Computed values

According to PBEsol, TaNb₅As₂P₄ in Imm2, #44 has a density of states within about 0.4 eV of the Fermi level of 0.264 states/eV per atom.

When TaSi2 (P6222) is measured, the volume is 14.47 Å³/atom (diffraction). At the LDA level, C40 TaSi2 in P6222 shows a volume of 14.2 Å³ per atom.

According to PBE, CrAl₅ in P6₃22, #182 (-0.75% (0001) biaxial strain) has a density of states within about 0.4 eV of the Fermi level of 0.310 states/eV per atom, an energy relative to the unstrained cell of 1.376 meV/atom and a mean in-plane stress, positive in tension of -1.950 GPa.

According to PBE, W₃MoS₇Se in P3m1, #156 (uniaxial strain ∥ [11̄00]: -0.5%) has a hole mass (harmonic mean over directions) of 0.848 m_e.